Simulation summary

r2SCAN meta-GGA predicts that O6RuSnSr2 (I4/m) (under 10 GPa pressure) has a total magnetic moment per atom of 0.20 μB per atom.
DFT (PBE) gives NiPt (R-3m) a total magnetic moment per atom of 0.53 μB per atom. Experimentally, NiPt (disordered, Fm-3m) has a saturation moment per atom of 0.25 μB (disordered, vibrating sample magnetometer).
DFT (PBE) predicts that manganese selenide (MnSe) (P63/mmc) (+0.5% equibiaxial strain in (10-10)) has a total magnetic moment per atom of 0.00 μB per atom.
PBE+U predicts that Fe3MnO7Si (P63) has a total magnetic moment per atom of 0.00 μB per atom.
DFT (PBE) predicts that Mn2CoSn (F-43m) has a total magnetic moment per atom of 1.87 μB per atom. In experiments on it, the saturation moment per atom is 0.745 μB (polycrystal, 5 K, SQUID).
r2SCAN meta-GGA gives HfO4V (R-3m) (in the unit cell of HfSnO4) a total magnetic moment per atom of 0.17 μB per atom.
LAK gives iron selenide (FeSe) (Cmme) (+1.2% equibiaxial strain in (001)) a total magnetic moment per atom of 0.00 μB per atom.
DFT-LDA predicts that SRO (SrRuO3) (I4/mcm) (+3% [110] uniaxial strain) has a total magnetic moment per atom of 0.26 μB per atom. In the lab, unstrained SrRuO3 (perovskite) shows a saturation moment per atom of 0.32 μB (approximate, ground state).